Compound; Symmetry; System; lab value; Theory; Remark; Magnetic moment [μB/atom]
RuAgF6; R-3; +2.4% uniaxial strain along [0001]; -; HSE06; -; 0.38
FeNi2Ga; P4/mmm; at 2.5 GPa; FeNi2Ga (orthorhombic martensite) at ambient pressure: saturation moment per atom 0.792 μB (5 K); rVV10; -; 0.76
MgNi2O3; Cmmm; -; -; r²SCAN; -; 0.20
Co3IrNi2; P2/m; -; -; LDA; -; 1.03
Pt7Ni; I4/mmm; -; -; PBEsol; not the ground state; 0.00
VBr2Cl; Ama2; -; -; HSE12; -; 0.50
NiOF3; C2/m; -1.6% uniaxial strain along [010]; -; r²SCAN+rVV10; doubtful; 0.40
WIrCoCu; F-43m; at 4 GPa; -; r²SCAN-L; -; 0.28
RhNi5Cu4; P4/mmm; -; -; SOGGA; -; 0.14
Sc2CoAl; P4/mmm; on the lattice of Sc2CoIn; -; HISS; -; 0.27
YMn2GeSi; I4mm; -; -; PBEsol; -; 0.71
Fe3PtSi4; R3; -; -; HSE06; -; 0.27
Cr4Al11; P-1; +3.6% uniaxial strain along [100]; -; TM; -; 0.33
BaAgCrTe3; P2_1/m; spins ferromagnetic; -; HSE03; -; 0.50
Nb2VPt; P42/mmc; spins ferromagnetic; -; LDA; -; 0.00
RhPtNiGa; F-43m; +0.75% biaxial strain in the (110) plane; -; PBEsol; -; 0.23
GdCdGa; P63/mmc; on the lattice of GdZnGa; -; SCAN+rVV10; -; 2.50
Mn7Ga2O6; C2/m; -; -; vdW-DF-C09; -; 1.67
MnRhCl6; C2; spins up-up-down; -; LDA; -; 0.17
PtFe; R-3m; -; PtFe (L1_0, P4/mmm): saturation moment per atom 1.7 μB (approximate value, magnetometry); OFR2; -; 1.60
Mn2AlIn; P4/mmm; -; -; v2-sregTM; -; 1.36
D019 MoCo3; P63/mmc; -; -; PBEsol+SOC; -; 0.21
IrNi3Cu2; P-3m1; -; -; r²SCAN; -; 0.51
Mn2CoGe; P4/mmm; +1.5% biaxial strain in the (001) plane; unstrained Mn2CoGe (F-43m): saturation moment per atom 0.7475 μB (polycrystal, 5 K, SQUID); LDA; -; 1.43